Computed values

Within MACE-MPA-0 (machine-learned potential), TiP-type HfP in P63/mmc is found to have a volume of 18 Å³ per atom.
Within AM05, Nb<sub>2</sub>SnC MAX phase is found to have a density of states within about 0.2 eV of the Fermi level of 0.428 states/eV per atom.
Fe4InAlB4 in Cmmm was studied in LAK (remark: not the ground state), where its density of states within about 0.2 eV of the Fermi level equals 0.244 states/eV per atom, its spin polarisation near the Fermi level equals -16.26 % and its largest spin moment on one atom equals 1.702 μB.
Within LAK, alpha-GeTe is found to have a calculated smallest direct gap of 0.287 eV.
bromargyrite (AgBr) was studied in PW91, where its volume equals 25 Å³ per atom. When it is measured, the volume is 24.04 Å³/atom (diffraction).
FeCl<sub>2</sub> in C2/m was studied in rev-vdW-DF2 (remark: not the ground state), where its largest spin moment on one atom equals 3.442 μB. Experiment gives FeCl2 (R-3m) an ordered moment of 4.2 μB (for Fe, 4.2 K).
Within GGA-PBEsol, CdSe in Fm-3m is found to have a mean Fermi velocity of 4.374 10⁵ m/s, a shear modulus (Hill average) of 30.51 GPa, a Young's modulus (Hill average) of 80.20 GPa, an elastic constant C11 of 125.9 GPa, an elastic constant C12 of 45.00 GPa and an elastic constant C44 of 25.24 GPa. Experimentally, CdSe (P63mc) has a shear modulus of 15.3 GPa and a Young's modulus of 42.17 GPa (polycrystal, 295 K, from pulse-echo speeds of sound).
TiWN in P31m (-2.4% biaxial strain in the (0001) plane) was studied in GGA-PBE, where its strain normal to the (0001) plane equals 2.197 %.
Within GGA-PBEsol, CSi<sub>3</sub> in R3m (-2.4% biaxial strain in the (0001) plane) is found to have a density of states within about 0.2 eV of the Fermi level of 0.244 states/eV per atom, a mean Fermi velocity of 8.738 10⁵ m/s and a mean in-plane stress, positive in tension of -4.611 GPa.
A 2D slab of ordered SnS<sub>0.5</sub>Se<sub>0.5</sub> was studied in GGA-PBEsol, where its calculated band gap equals 0.9 eV.
Within MACE-MPA-0 (machine-learned potential), MgZnO2 in Pmn21 (-2% uniaxial strain along [010]) is found to have a volume of 12 Å³ per atom.
RuNi<sub>3</sub>Si<sub>4</sub> in Pm (+0.5% biaxial strain in the (001) plane) was studied in GGA-PBE, where its lattice constant a equals 5.475 Å, its lattice constant b equals 3.084 Å, its lattice constant c equals 6.008 Å, its density equals 6.376 g/cm³, its mean distance to the nearest neighbour equals 2.327 Å and its shortest distance from Si to its first shell of neighbours equals 2.304 Å.
Within LDA, HfCo3P2 in P6/mmm (remark: doubtful: it includes the strain energy of another functional's geometry) is found to have a formation energy of -0.8 eV per atom.
MgO in Fm-3m (at 4.5 GPa) was studied in PBE0@PBE, where its calculated band gap equals 7.6 eV. Experimentally, MgO (rock-salt, Fm-3m) at ambient pressure has a band gap of 7.8 eV (approximate).
Within GGA-PBE, TaRu<sub>3</sub>C<sub>4</sub> in Cmmm is found to have a volume of 10 Å³ per atom.
Within TPSS, In<sub>2</sub>GaAsSb<sub>2</sub> in C2 is found to have a density of states within about 0.4 eV of the Fermi level of 0.453 states/eV per atom.